palladium lead germanide (Pd5PbGe) [P4/mmm]; hybrid DFT (HSE06); E_f: -0.60 eV/atom
C4H12I4N2 [P-1]; G0W0+BSE; binding energy Eb of the lowest-energy direct exciton: 1.388 eV; optical gap (lowest bright exciton): 3.372 eV
orthorhombic nickel germanide [Pnma], [010]–[100] shear strain: +2.25%; DFT (r2SCAN); N(E) within ~0.2 eV of EF: 0.302 states/eV per atom; strain energy per atom: 2.490 meV/atom; shearing stress: 2.649 GPa
ScTlTe2O8 [P-3m1]; MACE-MPA-0 (machine-learned potential); atomic volume: 19.4 Å³ per atom
Pt-Ti compound PtTi [Pnma]; PET-OMAD-S (machine-learned potential); E_f: -0.95 eV/atom
Fe-Co-Pd-Ni compound Fe3CoPd2Ni6 [P4mm]; HSEsol; net spin moment: 1.45 μB/atom
sulfur trioxide [Ama2]; r2SCAN+rVV10; computed minimum vertical band gap: 5.624 eV
HgCd5S2Te4 [P3m1]; DFT-PBEsol (remark: doubtful: the gap is so narrow that the bands may be crossed or inverted); computed minimum vertical band gap: 0.027 eV
In4Cd3 [R-3m], at 4.5 GPa; mTASK (remark: doubtful); N(E) within ~0.2 eV of EF: 0.348 states/eV per atom
CdBiAsO5 [P-1]; SG4 (remark: doubtful: the k-points may have missed a band edge, or a crossing of bands); computed VBM–CBM gap: 3.09 eV
Ir-Ni-Cu-Al compound IrNiCuAl [Pmmm]; DFT-PBEsol; atomic volume: 12.3 Å³ per atom
silicon tetrabromide [I-43m], under 1 GPa; revM06; computed minimum vertical band gap: 7.143 eV
bridgmanite (MgSiO3) [Pnma]; DFT-PBEsol; arithmetic mean of the Voigt and Reuss shear moduli: 167.1 GPa; aggregate Young's modulus Y (VRH): 408.1 GPa; Poisson's ratio (Hill): 0.221; longitudinal sound velocity vl (polycrystalline): 10.70 km s⁻¹; transverse acoustic velocity vT in polycrystalline form: 6.407 km s⁻¹ [experiment: shear modulus = 177 GPa (perovskite, 298 K, Brillouin scattering), Poisson's ratio = 0.224 (300 K, isotropic average from Brillouin data of Yeganeh-Haeri), longitudinal speed of sound = 10.86 km/s (perovskite, 298 K, ultrasonic), transverse speed of sound = 6.69 km/s (bridgmanite); MgSiO3 (phase not stated): Young's modulus = 90 GPa (ceramic)]
Zn6SSe2Te3 [Aem2]; M06-SX (remark: doubtful: it includes the strain energy of another functional's geometry); energy difference ΔE with respect to the Pmm2 ordered configuration: -0.939 meV/atom
MnBAsO [Pmc21]; hybrid DFT (HSE06); net spin moment: 0.06 μB/atom
delafossite CuGaO2 [R-3m], +2.25% shear strain between [1-100] and [0001]; PBEsol+D3 (remark: doubtful); harmonic mean of the directional hole effective masses: 1.000 m_e
W-Au compound WAu3 [Pmmn]; EAM (force field); atomic volume: 17.5 Å³ per atom
V-Ta compound V3Ta5 [P4/mmm], +1% equibiaxial strain in (001); DFT (r2SCAN); unit cell dimension a: 3.219 angstrom; cell parameter along the c axis: 12.74 angstrom; density: 13.30 g cm⁻³; avg. NN distance rNN: 2.743 angstrom; minimum first-shell coordination distance d_min of V: 2.735 angstrom; longest V bond length in the first coordination shell: 2.759 angstrom
lead tin selenide (Pb5SnSe6) [P-3m1], uniaxial strain ∥ [0001]: +1%; DFT (r2SCAN); strain energy per atom: 0.439 meV/atom; stress along the uniaxial loading direction (positive for tension): 0.503 GPa
Zn-Ga-Al-In compound Zn2Ga3AlIn2 [Immm]; vdW-DF-cx; N(E) within ~0.2 eV of EF: 0.338 states/eV per atom
CS2 [Cmce], at 4 GPa; rVV10; atomic volume: 19.8 Å³ per atom
PbO2 [Fm-3m]; PBEsol+D3(BJ); E_f: -0.90 eV/atom [experiment: PbO2 (plattnerite, P42/mnm): formation enthalpy = -277.4 kJ/mol (298.15 K)]
Au2Ga2S3Te [C2]; DFT (LDA); electron effective mass: 0.20 m_e
Ti-Co-Ni-Al compound Ti2Co5NiAl4 [I4/mmm], uniaxial strain ∥ [001]: +1.5%; AM05; computed VBM–CBM gap: 0.00 eV